DFT results

With DFT (LDA), we obtain for ordered Sn<sub>1.5</sub>Si<sub>1.5</sub>N<sub>4</sub> in Pm, no. 6 (biaxially strained by -1.2% in the (010) plane) a calculated band gap of 1.80 eV.
Calculations on ordered Hf<sub>0.5</sub>Zr<sub>0.5</sub>O<sub>2</sub> in I4<sub>1</sub>/a, no. 88 with DFT-PBEsol yield a calculated band gap of 4.23 eV.
Calculations on P<sub>2</sub>PbSn in R3m, no. 160 with r2SCAN+D3(BJ) yield a calculated band gap of 0.64 eV.
Calculations on AlN with GW (G₀W₀@PBE) yield a calculated band gap of 5.78 eV. Measurements on it find a band gap of 6.2 eV (wurtzite, 300 K, direct).
With DFT (LDA), we obtain for 24R-CSi in R3m, no. 160 a calculated band gap of 1.66 eV. Experiment gives CSi (R3m) a band gap of 2.73 eV (24R, 8 K, exciton energy gap).
Calculations on Al3NPAs in P3m1 (+1.5% uniaxial strain along [0001]) with vdW-DF-cx yield a calculated band gap of 0.00 eV.
Calculations on ordered Mg<sub>0.5</sub>Cd<sub>0.5</sub>S in R-3m, no. 166 (uniaxial strain ε = -1.6% along [11-20]) with PBE+D4 yield a calculated band gap of 1.33 eV.
Calculations on alpha-HgI<sub>2</sub> in P4<sub>2</sub>/nmc, no. 137 with GW (G₀W₀@PBE) yield a calculated band gap of 2.02 eV. Experiment gives HgI2 (P42/nmc) a band gap of 2.13 eV.
Calculations on O<sub>6</sub>Si<sub>2</sub>Ti in C2, no. 5 (biaxially strained by +1% in the (100) plane) with DFT-PBE yield a calculated band gap of 4.19 eV.
Calculations on CrN<sub>2</sub>Ti in P4/mmm, no. 123 (biaxially strained by -2.4% in the (110) plane) with r2SCAN+rVV10 yield a calculated band gap of 0.00 eV.
Calculations on high quartz (O<sub>2</sub>Si) (biaxially strained by -2% in the (10-10) plane) with HSE06@PBE yield a calculated band gap of 7.57 eV. In the lab, unstrained O2Si (quartz, P3121) shows a band gap of 9.0 eV (approximate).
Calculations on Sr2ZrHfO6 in Pmm2 with rSCAN yield a calculated band gap of 4.11 eV.
Calculations on ZrBr in R-3m (+2.4% biaxial strain in the (0001) plane) with DFT (LDA) yield a calculated band gap of 0.00 eV.
With PBE0@PBE, we obtain for ordered WS<sub>0.75</sub>Se<sub>1.25</sub> in Cm, no. 8 (ordering with Cm symmetry, 55% of pairs unlike) a calculated band gap of 2.07 eV.
Calculations on Mg<sub>6</sub>S<sub>3</sub>SeTe<sub>2</sub> in P31m, no. 157 (biaxially strained by +0.5% in the (0001) plane) with mBJ yield a calculated band gap of 3.18 eV.
With hybrid DFT (HSE06), we obtain for a nanosheet of CdCl<sub>4</sub>Ni a calculated band gap of 4.43 eV.